Calculated properties

PBE+U run on hexagonal SnGdLi in P6_3mc finished: volume = 24 Å³/atom
PET-OMat-S (machine-learned potential) run on rhombohedral Zn5HgS4Te2 in R3 finished: volume = 24 Å³/atom
r2SCAN run on monoclinic Ni2Co2Ti3ZrGe4 in Pm, at 1.5 GPa finished: volume = 14 Å³/atom
MACE-MPA-0 (machine-learned potential) run on tetragonal Ni2ZrHfSi4 in P4mm, at 6 GPa finished: volume = 14 Å³/atom
PET-OMat-S (machine-learned potential) run on cubic CrInCs2Br6 in Fm-3m (remark: not the ground state) finished: volume = 37 Å³/atom
MACE-MPA-0 (machine-learned potential) run on MgCd2HgS4 in I-42m, +0.8% uniaxial strain along [100] finished: volume = 26 Å³/atom
r2SCAN run on stannite-type ZnCu2SiTe4, +2.4% biaxial strain in the (001) plane finished: volume = 27 Å³/atom
PBEsol run on MgCdHgS3 in Imm2 finished: volume = 24 Å³/atom
PBEsol+SOC run on ZnPo in P63mc finished: volume = 32 Å³/atom; vs experimental value: ZnPo (F-43m): volume = 31.39 Å³/atom (diffraction)
PBEsol run on monoclinic TiZrHf2N4 in C2/m, -3% biaxial strain in the (100) plane finished: volume = 11 Å³/atom
r2SCAN run on cubic zinc nitride fluoride (Zn2NF) in Fd-3m finished: volume = 11 Å³/atom
HSE06+D3(BJ) run on orthorhombic elemental selenium (Se) in Cmme, at 6 GPa finished: volume = 20 Å³/atom; vs experimental value: Se (P21/c) at ambient pressure: volume = 30.13 Å³/atom (diffraction)
PBEsol run on orthorhombic vanadium(II) sulfide (VS) in Pnma, -2.4% biaxial strain in the (010) plane finished: volume = 13 Å³/atom; vs experimental value: unstrained VS (Pnma): volume = 14.11 Å³/atom (diffraction)
LDA run on 3R graphite (carbon), -1.5% uniaxial strain along [11-20] finished: volume = 8 Å³/atom; vs experimental value: unstrained C (R-3m): volume = 8.74 Å³/atom (diffraction)
BLYP run on WAu3 in Pmmn, +0.75% uniaxial strain along [010] finished: volume = 18 Å³/atom
r2SCAN run on orthorhombic BiAuCs2 in Cmcm, -3% biaxial strain in the (100) plane finished: volume = 43 Å³/atom
MACE-MPA-0 (machine-learned potential) run on orthorhombic PtFeTa3 in Cmme finished: volume = 16 Å³/atom
MACE-MPA-0 (machine-learned potential) run on ZrCo5NiGe6 in Cmm2 finished: volume = 13 Å³/atom
PET-OMAD-S (machine-learned potential) run on monoclinic Cu4Ag3Rh in P2/m, +2.4% biaxial strain in the (001) plane finished: volume = 14 Å³/atom
PET-OMat-S (machine-learned potential) run on monoclinic Zn2Ca3Sr3 in P2/m finished: volume = 38 Å³/atom
HSE06 run on cubic CdPd7 in Fm-3m finished: volume = 15 Å³/atom
PBEsol run on trigonal V6Ta4GeSi in P-3m1, +2% biaxial strain in the (0001) plane finished: volume = 15 Å³/atom
LDA run on monoclinic PbGeBr4 in C2 (remark: doubtful) finished: volume = 30 Å³/atom
rev-vdW-DF2 run on 1T-ZrTe2 in P-3m1, -0.8% uniaxial strain along [1-100] finished: volume = 30 Å³/atom
MACE-MPA-0+D3(BJ) (machine-learned potential) run on orthorhombic SnSSe in Pmc2_1 finished: volume = 24 Å³/atom
r2SCAN run on MgPb3Sn2Se6 in P3m1, -2% uniaxial strain along [11-20] finished: volume = 27 Å³/atom
PBEsol run on LuAgO2 in P63/mmc finished: volume = 15 Å³/atom
PBEsol run on tetragonal V5Se4 in I4/m, at 8 GPa finished: volume = 15 Å³/atom
PET-OMat-S (machine-learned potential) run on SrMnSb2 in P4/nmm, +1.5% biaxial strain in the (001) plane finished: volume = 28 Å³/atom
r2SCAN run on rhombohedral V2Nb5 in R-3m finished: volume = 17 Å³/atom
r2SCAN run on orthorhombic CdCu2Sr2Ge3 in Amm2 finished: volume = 22 Å³/atom
PBEsol+D3(BJ) run on tetragonal SnCs2Cl4I2 in I4/mmm finished: volume = 32 Å³/atom